Simulation summary

r²SCAN+rVV10 gives rubidium potassium zirconium iodide (Rb<sub>2</sub>KZr<sub>2</sub>I<sub>7</sub>) in C2/c, #15 an atomic volume of 39.5 Å³/atom.

r²SCAN+rVV10 gives intermetallic ScMgBi<sub>2</sub> in P-3m1, #164 a ρ of 7.40 g/cm³, an energy above the convex hull of competing phases of 66 meV atom⁻¹, an atomisation energy per atom of 3.28 eV per atom and a D(E<sub>F</sub>) of 0.44 per eV per atom.

r2SCAN gives Ba<sub>2</sub>Sc<sub>12</sub>Pd<sub>10</sub>CuSb<sub>12</sub>S<sub>2</sub> in Pmm2, #25 a ρ of 6.54 g/cm³, an energy above the convex hull of competing phases of 32 meV atom⁻¹, an atomisation energy per atom of 4.64 eV per atom and a D(E<sub>F</sub>) of 0.11 per eV per atom.

HSE06 gives CaSnN₂ in P6₃/mmc a theoretical minimum direct band gap of 2.85 eV, a theoretical band-gap energy (incl. SOC) of 2.85 eV, a ρ of 5.99 g/cm³ and an energy above the convex hull of competing phases of 29 meV atom⁻¹. When CaSnN2 (R-3m) is measured, the band gap is 2.3 eV (UV-vis diffuse reflectance).

r2SCAN predicts that tantalum silicide (Ta<sub>3</sub>Si) in Cmcm, #63 has a magnetization M of 0.00 Bohr magnetons per atom.

RPA, on RPBE's structures predicts that CoSn-type RhPb(0001) surface (sites: 2) has a RPA adsorption energy of CO of -1.84 eV.

r2SCAN gives the (031) surface of Ga8Ge in Fmmm a work function φ of 4.18 eV.

r2SCAN predicts that platinum gold tin telluride (Pt<sub>2</sub>AuSn<sub>2</sub>Te<sub>2</sub>) in P-3m1, #164 has a magnetization M of 0.00 Bohr magnetons per atom.

r2SCAN predicts that Na2GeO3 in Cc has an atomic volume of 13.3 Å³/atom. When Na2GeO3 (Cmc21) is measured, the volume is 13.78 Å³/atom (diffraction).

r2SCAN gives the (001) surface of Mg6Cd6Sn12BiP23 in P1 (remark: may be polar) a surface formation energy of 0.74 J/m².

BEEF-vdW predicts that manganese iron vanadium oxide (Mn<sub>2</sub>FeV<sub>3</sub>O<sub>8</sub>) in R3m, #160 has a ρ of 4.77 g/cm³, an energy above the convex hull of competing phases of 57 meV atom⁻¹ and a D(E<sub>F</sub>) of 0.43 per eV per atom.

r2SCAN gives intermetallic Ta<sub>4</sub>PtZn<sub>2</sub>(10-11) surface in P6<sub>2</sub>22, #180 a surface formation energy of 2.48 J/m².